Computed values

| crystal | space group | case | functional | remark | result | measured |
|---|---|---|---|---|---|---|
| BCo6Ti2 (111) surface | Fm-3m | 4.2-Å-thick slab | r2SCAN meta-GGA | doubtful | work function 4.77 eV | - |
| Br4I2PdRb2 | I4/mmm | Cl_Br, 1 out of 16 | r2SCAN+SOC | doubtful: it includes the strain energy of another functional's geometry | substitution energy -0.24 eV | - |
| La6Sn2Te3S | P-1 | Sr substituting for La (next to 2 S, 1 Sn and 3 Te), 1 in 18 | r2SCAN meta-GGA | - | substitution energy -0.02 eV | - |
| Nb2Se6Ti | - | P_Se (next to 1 Nb and 2 Ti) in a sheet, 1 out of 18 | r2SCAN+rVV10 | - | work function 5.17 eV | - |
| NaCl-type AsU | - | Zn_As, 1 out of 16 | GGA-PBEsol | - | lattice constant a 5.686 Å; mean distance from the doped site to its 6 nearest neighbours 2.874 Å; change in volume per atom -0.034 % | - |
| Mg2CdZn2O5 | C2 | neutral Mg vacancy, 30-atom cell | r2SCAN meta-GGA | - | mean outward shift of the defect site's first shell of neighbours 0.255 Å; largest shift of a host atom 0.276 Å | - |
| Mo5Nb6Rh (001) surface | Immm | 6.8-Å-thick slab | HSE12 | - | theoretical band gap 0.00 eV | - |
| Cu2O | Pn-3m | Ru_Cu, 1 out of 16 | TASK | - | net spin moment of the cell 2.997 μB; largest spin moment on one atom 2.004 μB | - |
| As2IrSc6 (10-10) surface | P-62m | 6.3-Å-thick slab | BEEF-vdW | - | density of states within about 0.2 eV of the Fermi level 1.085 states/eV per atom | - |
| ordered Ge0.5Si0.5O2 | P21/c | - | WC | - | mean electron effective mass 0.36 electron masses | - |
| double perovskite CoFeLa2O6 (11-20) surface | R-3 | 5.4-Å-thick slab | AM05 | - | net magnetic moment 0.64 μB per atom | - |
| Mo3Ni2O8 | P63mc | - | TASK | - | largest spin moment on one atom 1.693 μB | ordered moment = 1.1 μB (hexagonal, polar honeycomb M2Mo3O8 type, single crystal, for Ni, 2 K, single-crystal neutron diffraction) |
| NbS7SeW3 | Cm | freestanding sheet, thickness of 2 layers | vdW-DF-C09 | - | density of states within about 0.2 eV of the Fermi level 0.298 states/eV per atom | - |
| CaHfN2 | R-3m | C_N, 1 out of 14 | HSE06 hybrid DFT | - | theoretical widest gap near the Fermi level 1.138 eV; theoretical gap between filled and empty levels 0.000 eV | - |
| ordered Hg0.5Zn0.5Se (010) surface | Cm | 4.1-Å-thick slab | r2SCAN meta-GGA | - | electron affinity 3.85 eV | - |
| FO3PSr (001) surface | P21/c | 10.3-Å-thick slab | GGA-PBEsol | - | surface energy 0.31 J/m² | - |
| Sc6SnZn5 | Cmmm | - | HSEsol | - | theoretical band gap 0.00 eV | - |
| Br2Cs2I4Ta | C2/m | Rb_Cs, 1 out of 8 | GGA-PBEsol | - | density of states within about 0.4 eV of the Fermi level 0.708 states/eV per atom | - |
| WRh | P4/mmm | (110) surface, 9.7 Å film | WC | doubtful: it includes the strain energy of another functional's geometry | surface energy 3.54 J/m² | - |
| Al2Ga3InP6 (100) surface | C2 | 17.6-Å-thick slab | HSE06 hybrid DFT | - | surface energy 0.91 J/m² | - |
| Pt5Rh3 | I4/mmm | V_Pt^× (next to 6 Pt and 6 Rh), supercell size: 32 atoms, chemical potential limit: Rh-rich | HSE06 hybrid DFT | doubtful: it includes the strain energy of another functional's geometry | formation energy 1.19 eV | - |
| Ge2HfO8Sn | Imm2 | - | GGA-PBEsol | - | transverse speed of sound in a polycrystal 3.683 km/s; elastic Debye temperature 551.5 K | - |
| HgS3SeZn3 | P3m1 | Ag_Hg (next to 4 S), 25% Ag doping | r2SCAN meta-GGA | - | theoretical gap between filled and empty levels 0.000 eV | - |
| Al12Mn | Im-3 | - | DFT-LDA | - | density of states within about 0.4 eV of the Fermi level 0.302 states/eV per atom | - |
| AgS6V3 | R-3 | - | HSE06 hybrid DFT | - | theoretical band gap 0.00 eV | - |
| BaPdZn2 (001) surface | Cmcm | 7.6-Å-thick slab | DFT-LDA | - | work function 3.68 eV | - |
| Ba5BiGe2 | I4/mcm | Ge_i^×, 32-atom supercell | r2SCAN meta-GGA | - | density of states within about 0.4 eV of the Fermi level 0.414 states/eV per atom | - |
| α-Br8Nb3 | - | freestanding sheet, 1 monolayer | r2SCAN+D3(BJ)-ATM | - | density of states within about 0.2 eV of the Fermi level 0.507 states/eV per atom | - |
| 4Hb-S2Ta | P63/mmc | freestanding sheet, thickness of 2 layers | HSE06+D3(BJ) | - | density of states within about 0.2 eV of the Fermi level 0.486 states/eV per atom | - |
| PtTaV2 | Ama2 | - | AM05 | doubtful: it includes the strain energy of another functional's geometry | formation energy -0.41 eV per atom | - |
| stannite CdCu2Se4Sn | - | Pd_Cu, 1 out of 8 | Hartree-Fock | doubtful | net spin moment of the cell 1 μB; largest spin moment on one atom 0.907 μB | - |
| RhPt2Zn | - | (100) film, about 8 Å thick ({110} on the underlying tetragonal axes) | DFT-LDA | - | net magnetic moment 0.00 μB per atom | - |